orthorhombic Li3H2F (Immm, no. 71) by r2SCAN+rVV10 -> magnetic moment per atom 0.00 μB/atom
tetragonal Al5PdSc (P4/mmm, no. 123) by DFT-PBEsol -> phonon contribution to the resistivity at T = 300 K along the best-conducting axis 9.33 μΩ-cm, ratio of the resistivity along the least conductive direction to that along the most conductive 2.16, resistivity due to phonon scattering at 77 K, calculated with Ziman's formula 1.25 μΩ-cm, temperature coefficient of the phonon-limited resistivity at 300 K 0.39 % per K, Drude relaxation time at 300 K 16.4 fs, DFT-PBEsol intraband plasma frequency 5.13 eV
tetragonal Y4S5 (I4/m, no. 87) by DFT (r2SCAN) -> width of the transparency window above the lowest plasmon 0.97 eV, width of the energy window where the principal components of Re ε differ in sign 0.00 eV, metric chroma (C*) 35, perceptual lightness L* 33, a* (redness/greenness) 34, CIELAB yellow-blue coordinate b* -8
trigonal Al2ScSe3Br2 (P-3m1, no. 164), element: Se by DFT (r2SCAN) -> mean screening shift of the Se 3d5/2 core level 1.04 eV
rhombohedral RhGaZn3O6 (R3m, no. 160) by DFT (r2SCAN) -> shear modulus of elasticity 56 GPa, E 152 GPa
orthorhombic InSeI (Pnnm, no. 58) by derived from a calculation of effective masses (r2SCAN on HSE06+D3's structure, without spin-orbit coupling) -> average in-plane electron effective mass (r2SCAN) 0.20 m₀
Hf3Tc3GaGe2 (P-62m) by DFT (r2SCAN) -> crystal density 11.76 g/cm^3, E_hull (compound itself excluded from the hull) 7 meV/atom, cohesive energy per atom 6.07 eV per atom, DOS at EF 0.43 per eV per atom
ThRhSb (P63mc), element: Sb by PBEsol, harmonic -> softest optical mode frequency at q = 0 in GGA-PBEsol (negative if unstable) 74 cm-1, highest zone-centre vibrational frequency in PBEsol neglecting LO–TO splitting 192 cm-1, PBEsol frequency of the softest cell-doubling mode (negative values denote imaginary modes) 18 cm-1, upper edge of the PBEsol phonon spectrum 203 cm-1
tetragonal Ga2ZnSiAs4 (P-42m, no. 111) by r2SCAN+rVV10 -> magnetic moment per atom 0.00 μB/atom
tetragonal HgTl2GeS4 (I-42m, no. 121) by r2SCAN+rVV10 -> magnetic moment per atom 0.00 μB/atom
rhombohedral PbCO3 (R3m, no. 160) by DFT (r2SCAN) -> cell volume per atom 13.2 Å³ per atom; vs experimental value: PbCO3 (Pnma): volume = 13.50 Å³/atom (diffraction)
orthorhombic Hg4Mg7 (Ibam, no. 72) by DFT (r2SCAN) -> calculated bandgap energy 0.00 eV
Sr(ClO2)2 (C2) by DFT (r2SCAN) -> formation enthalpy -0.81 eV per atom
trigonal AlGaYb (P-3m1, no. 164) by DFT (r2SCAN) -> crystal density 7.25 g/cm^3, E_hull (compound itself excluded from the hull) 28 meV/atom, cohesive energy per atom 3.37 eV per atom, DOS at EF 0.50 per eV per atom
orthorhombic Ga3Pd5 (Cmmm, no. 65) by DFT-PBE -> magnetic moment per atom 0.00 μB/atom
tetragonal Ni2LaP2 (I4/mmm, no. 139) by r2SCAN+rVV10 -> crystal density 6.92 g/cm^3, E_hull (compound itself excluded from the hull) 11 meV/atom, cohesive energy per atom 5.30 eV per atom, DOS at EF 0.37 per eV per atom
orthorhombic GaLiTeCl2 (Pmn21, no. 31) by r2SCAN with spin-orbit coupling -> valence-band-edge spin splitting calculated with r²SCAN 27 meV, αR (VBM, r2SCAN) 0.69 eV Å, r2SCAN share of the spin texture along one axis near the VBM 99 %, r²SCAN-calculated overall uniaxial share of spin polarisation at the valence band edge 99 %, CB-edge spin splitting Δc from r2SCAN 31 meV
trigonal AcLaCs2O4 (P-3m1, no. 164) by G0W0@r2SCAN -> minimum direct gap from r²SCAN-based G₀W₀ 4.70 eV, difference between the direct and fundamental band gaps (G0W0 from r2SCAN) 0.00 eV
rhombohedral Al3MgSr2 (R-3m, no. 166) by r2SCAN, for the best-conducting or the mean polarisation -> lowest plasmon energy for the electric field along the most conductive direction or averaged over directions 11.76 eV
Th2SbTe (R-3m), wavelength: 800, thickness: 10 by PBEsol, from the optical spectrum -> intraband plasma energy ħω_p 4.90 eV
cubic GaMnH3 (Pm-3m, no. 221) by DFT (r2SCAN) -> magnetic moment per atom 0.78 μB/atom
Ge3TeI2Br2 (P-3m1) by r2SCAN+rVV10 (remark: without LO-TO splitting) -> maximum zone-center phonon frequency (no LO-TO splitting) 194 cm-1
AgHg2SbF6 (P-31m) by r2SCAN+rVV10, for the best-conducting or the mean polarisation -> photon energy at which the imaginary part of the interband dielectric function reaches 1 (highest-conductivity polarization or polarization average) 1.05 eV, lowest plasmon energy for the electric field along the most conductive direction or averaged over directions 3.54 eV
orthorhombic TlI3 (Pnma, no. 62) by r2SCAN+rVV10 -> CBM effective mass 1.07 m₀
orthorhombic Cs4Br9Cl3 (Pmn21, no. 31) by r2SCAN+rVV10 -> calculated bandgap energy 2.54 eV
hexagonal Zn2LiKAs2 (P-6m2, no. 187) by DFT (r2SCAN) -> formation enthalpy -0.51 eV per atom
In2Se3 (C2) by HSE06 with spin-orbit coupling -> HSE06 lowest direct band gap minus fundamental band gap, both including spin–orbit coupling 0.51 eV, valley splitting at the valence band maximum (HSE06) 8 meV
BiSbTe3 (R3m) by r2SCAN, of the electrons alone, at long wavelengths -> optical birefringence 1.248, refractive index n 5.449
trigonal CdSb2Br2 (P-3m1, no. 164) by r2SCAN+D4 -> CBM effective mass 0.21 m₀
orthorhombic InScS2Cl2 (Pmmn, no. 59) by DFT (r2SCAN) -> calculated lowest direct bandgap 2.29 eV
trigonal HgI2O6 (P3, no. 143) by DFT-PBEsol -> cell volume per atom 15.6 Å³ per atom; vs experimental value: HgI2O6 (P21): volume = 15.78 Å³/atom (diffraction)
rhombohedral Bi2Sb2Te3 (R-3m, no. 166) by rev-vdW-DF2 -> calculated bandgap energy 0.00 eV